Calculated properties

1. K2TlGdI6 (C2): an estimate of Ce³⁺'s light (PBEsol ΔSCF and a learned potential's force constants, scaled to measurement) estimated Ce³⁺ 5d→4f emission energy 3.26 eV
2. GaHf₃N₂ (P6₃/mmc, No. 194): r²SCAN+rVV10 calculated band gap E_g 0.00 eV
3. Sn₃WO₆ (C2/c, No. 15): DFT-HSE06 (remark: the crystal is unstable) O₂ release energy 4.84 eV per molecule
4. Hf₃Se₂ (P-3m1, No. 164): DFT-r2SCAN formation enthalpy -0.65 eV atom⁻¹
5. double perovskite Sr₂YSbO₆, face: (1 0 -1): a search for surface states (r²SCAN) calculated part of the energy gap E_g taken up by surface states 1.97 eV, calculated extent of occupied surface states into the band gap 0.59 eV, calculated intrusion of empty surface bands into the bulk gap 1.38 eV
6. CdIn₁₆Ge₇Te₃₂ (I-4, No. 82): DFT-PBEsol formation enthalpy -0.15 eV atom⁻¹
7. MnAl₂ (I4/mmm, No. 139): DFT-PBEsol magnetic moment per atom 0.00 Bohr magnetons per atom
8. Cu₂InAlS₄ (I-4, No. 82), (1 1 0)-oriented surface: DFT-r2SCAN surface energy 0.58 J m⁻²
9. Sr₂PtGe (P2₁/m, No. 11): r²SCAN+rVV10 V/N 28.0 Å^3/atom
10. Sm11Mg9Ni4 (Cmmm), (010) surface: RPBE DFT-RPBE adsorption energy E_ads of H -0.59 eV, DFT-RPBE adsorption energy E_ads of S -3.57 eV, RPBE adsorption energy of H relative to that of S 2.98 eV
11. Ce3Mn4Sn4 (Immm): DFT-r2SCAN mass density 7.00 g cm⁻³, cohesive energy 3.93 eV atom⁻¹
12. MgFeGaO₄ (Imma, No. 74), (1 1 0)-oriented surface: r²SCAN+U (remark: may be polar) surface energy 1.51 J m⁻²